scheelite-type LuVO4 in I41/a by DFT (PBEsol) -> bulk elastic modulus 162 GPa; vs lab value: LuVO4 (I41/amd): bulk modulus = 147 GPa (powder, high-pressure X-ray diffraction in methanol-ethanol)
L12 InPt3, under biaxial strain of -0.8% in the (111) plane by r2SCAN+D3(BJ) -> volume per atom 15.8 Å3/atom; vs lab value: unstrained InPt3 (Pm-3m): volume = 15.86 Å³/atom (diffraction)
MoCo in P4/mmm, on the lattice of MoIr by vdW-DF2 -> lowest zone-center optical phonon frequency (negative if imaginary) 83.19 cm^-1
In4NAs2Sb in I-4 by DFT (r2SCAN) (remark: without LO-TO splitting) -> ω_max(Γ) 459 cm^-1
RhHfP in No. 216 by SevenNet-l3i5+D3(BJ) (machine-learned potential) -> enthalpy of formation -0.95 eV/atom
IrLaCaSr2 in No. 123 by PET-MAD-S 1.6 (machine-learned potential) -> polycrystalline shear modulus in the Voigt-Reuss-Hill approximation 16.73 GPa, Hill-averaged Young's modulus 42.80 GPa, elastic constant C11 55.81 GPa, elastic constant C12 6.44 GPa, elastic constant C13 23.10 GPa, elastic constant C33 92.02 GPa
CdMgSr10 in No. 139 by DFT (PBEsol) -> elastic constant C33 17.89 GPa, elastic constant C44 12.49 GPa, νH 0.261, longitudinal sound velocity vl (polycrystalline) 2.905 km/s, polycrystalline shear wave velocity 1.653 km/s, Debye temperature (elastic) 153.0 K
GaAl3Mn4Ge4 in No. 107 by AM05 -> volume per atom 14.4 Å3/atom
InSiTe3 in No. 162, under biaxial strain of +2.4% in the (0001) plane by rVV10 -> lowest zone-center optical phonon frequency (negative if imaginary) 25.09 cm^-1
TiNb2Si2C5 in R3m by PET-OMat-S (machine-learned potential) -> volume per atom 12.7 Å3/atom
Zr3Nb3C4 in C2 by PET-OMAD-S (machine-learned potential) (remark: without LO-TO splitting) -> ω_max(Γ) 665 cm^-1
VNaOBr3Cl in No. 1 by DFT (r2SCAN) (remark: doubtful) -> conduction-band effective mass 2.15 m_0
VCoSi in P-62m by hybrid DFT (HSE06) -> magnetic moment per atom 0.88 μB per atom
ilmenite cadmium metastannate in No. 148 by PET-OMAD-S (machine-learned potential) -> volume per atom 13.0 Å3/atom
MoSnS3Te in No. 156 by r2SCAN+rVV10 -> enthalpy of formation -0.43 eV/atom
SnInMn2 in No. 123 by AM05 (remark: not the ground state) -> DOS near EF (about ±0.2 eV) 0.716 states/eV per atom, average vF 3.333 10⁵ m/s, spin polarization ratio near the Fermi energy -16.93 %, largest on-site spin moment 2.925 μ_B